DFT results

Y3Cu3O8 [Cm] was studied in DFT-r2SCAN, where its volume equals 13 Å³/atom.

Mg3Fe2H14 [P-4m2] was studied in DFT-r2SCAN, where its volume equals 7 Å³/atom.

LiNbO3-type MgSnO3 was studied in DFT-PBE, where its volume equals 12 Å³/atom.

CsMoO2F3 [Imm2] was studied in r2SCAN+rVV10, where its volume equals 17 Å³/atom. Measurements on CsMoO2F3 (Imma) find a volume of 17.89 Å³/atom (diffraction).

PbS [P21/m] was studied in DFT-r2SCAN, where its volume equals 46 Å³/atom. In experiments on PbS (Fm-3m), the volume is 25.98 Å³/atom (200 K, diffraction).

Within DFT-PBEsol, YCoNi2 [R-3m] is found to have a volume of 14 Å³/atom.

Within DFT-r2SCAN, Pt3In2 [R-3m] is found to have a volume of 19 Å³/atom.

Within r2SCAN+rVV10, GeTe2 [I-42d] is found to have a volume of 34 Å³/atom.

Within DFT-r2SCAN, NiPtZn2 [P4/mmm] is found to have a volume of 13 Å³/atom.

LaRhTe [P63mc] was studied in r2SCANh, where its volume equals 24 Å³/atom.

CaPt2Ge2 [P4/nmm] was studied in DFT-r2SCAN, where its volume equals 19 Å³/atom.

KNaMn2O4 [C2/m] was studied in r2SCAN+rVV10, where its volume equals 12 Å³/atom.

Within DFT-r2SCAN, ScV2GeB4 [P3m1] is found to have a volume of 10 Å³/atom.

SrAlF5 [C2/c] was studied in DFT-r2SCAN, where its volume equals 15 Å³/atom. As measured, SrAlF5 (P21/c) has a volume of 12.76 Å³/atom (295 K, diffraction).

Sr2(NO3)(OH)3 [P-62m] was studied in DFT-PBE, where its volume equals 12 Å³/atom. When Sr2(NO3)(OH)3 (P-62m) is measured, the volume is 11.20 Å³/atom (293 K, diffraction).

Li3AuC4 [I4/mmm] was studied in DFT-r2SCAN, where its volume equals 15 Å³/atom.